Calculated properties

[DFT-r2SCAN] Mn3Pt (P-4m2), -0.8% [100] uniaxial strain: computed Eg = 0.00 eV [lab value: unstrained Mn3Pt (cubic L1_2, Pm-3m): band gap 0 eV (metallic, no gap)]
[PBEsol+DMFT] MnSn2 (I4/mcm): computed Eg = 0.00 eV
[DFT-HSE06] Ag4Fe2SSe7Sn2 (Pm): computed Eg = 1.16 eV
[AM05] Pb7S8Sn (Fm-3m): computed Eg = 0.00 eV
[OFR2] HfNi6Zn (P-6m2): computed Eg = 0.00 eV
[DFT-HSE06] TiHf2NbO8 (C222): computed Eg = 1.56 eV
[DFT-r2SCAN] Mg2Se3Ta (P-3m1): computed Eg = 0.00 eV
[r2SCAN+rVV10] simple cubic Bi: computed Eg = 0.00 eV [lab value: Bi (phase not stated): band gap 0.8 eV (monolayer, planar honeycomb bonded to SiC(0001), topologically nontrivial gap)]
[DFT-HSE06] N2OTaY (C2/m): computed Eg = 1.67 eV [lab value: N2OTaY (alloy, Pnma): band gap 2.1 eV (diffuse reflectance)]
[DFT-HSE06] GeSi2 (P-3m1): computed Eg = 0.76 eV
[DFT-HSE06] BaSr2Ti3O9 (P4/mmm), +1% biaxial strain in the (100) plane, other dimensions held: computed Eg = 3.12 eV
[DFT-HSE06] O6PbSnTi2 (Fm-3m), P = 2 GPa: computed Eg = 2.23 eV
[BEEF-vdW] Bi4SSeTe4 (R3m): computed Eg = 0.24 eV
[DD-r2SCANH] FNaPbSe (P4/nmm): computed Eg = 2.71 eV
[PBEsol+DMFT] Co2Ga4IrNi (R-3m): computed Eg = 0.00 eV
[DFT-HSE06] In2GaSb3 (C2/m): computed Eg = 0.00 eV